Crystal & Symmetry & Case & Theory & Remark & Result & experiment \\
\hline
ScBiSe2Te & - & 2D slab & SevenNet-0 (machine-learned potential) & without LO-TO splitting & ω_max(Γ) 222 cm-1 & - \\
BaZn2P2 & P-3m1 & - & PET-OMat-S (machine-learned potential) & - & mean atomic volume 23 A^3/atom & BaZn2P2 (I4/mmm): volume = 21.37 Å³/atom (diffraction) \\
rhombohedral elemental antimony & - & -1.2% biaxial strain in the (0001) plane & PBEsol & - & strain energy per atom 2.402 meV per atom; average in-plane stress (tensile positive) -1.015 GPa; average vF 6.105 10⁵ m/s & - \\
MnCoCuPb & F-43m & - & PBE & - & magnetic moment 1.1 μB/atom & - \\
NiPdGe2 & Pmn21 & - & r2SCAN & - & a-axis length 3.520 angstrom; cell length b 5.557 angstrom; cell parameter along the c axis 6.053 angstrom; mass per unit volume 8.705 g cm⁻³; nearest-neighbor distance averaged over all atoms 2.413 angstrom; shortest Ni–X distance (X in the first shell) 2.425 angstrom & - \\
caesium hexafluorotitanate & P-3m1 & -1.2% uniaxial strain along [1-100] & PBEsol & - & strain energy per atom 0.389 meV per atom; uniaxial stress σ (positive in tension) -0.399 GPa & - \\
TiCrN2 & P3m1 & - & PET-OMat-S (machine-learned potential) & - & G_Hill 47.64 GPa; E_Hill 131.4 GPa; C11 278.5 GPa; C12 164.9 GPa; C13 146.4 GPa; C33 199.5 GPa & - \\
KBaTiNbO6 & F-43m & - & PBEsol & - & average electron effective mass 0.47 m₀ & - \\
Er2Ta3Mn5B5 & Pmmn & - & PBE & - & a-axis length 3.140 angstrom; cell length b 18.29 angstrom; cell parameter along the c axis 6.304 angstrom & - \\
SiGe & P63/mmc & - & optB88-vdW & - & mean atomic volume 19 A^3/atom & - \\
CaPbHf2O6 & P4/mmm & - & PBEsol & - & mass per unit volume 8.421 g cm⁻³; nearest-neighbor distance averaged over all atoms 2.212 angstrom; a-axis length 4.101 angstrom; cell parameter along the c axis 8.209 angstrom; average Ca-site bond length (12 nearest neighbors) 2.864 angstrom & - \\
Ni3Zn2Al & P4/mmm & +1.2% uniaxial strain along [110] & PBE & - & a-axis length 2.809 angstrom; cell parameter along the c axis 9.229 angstrom; mass per unit volume 7.612 g cm⁻³; nearest-neighbor distance averaged over all atoms 2.494 angstrom; shortest Al–X distance (X in the first shell) 2.471 angstrom; longest Al bond length in the first coordination shell 2.809 angstrom & - \\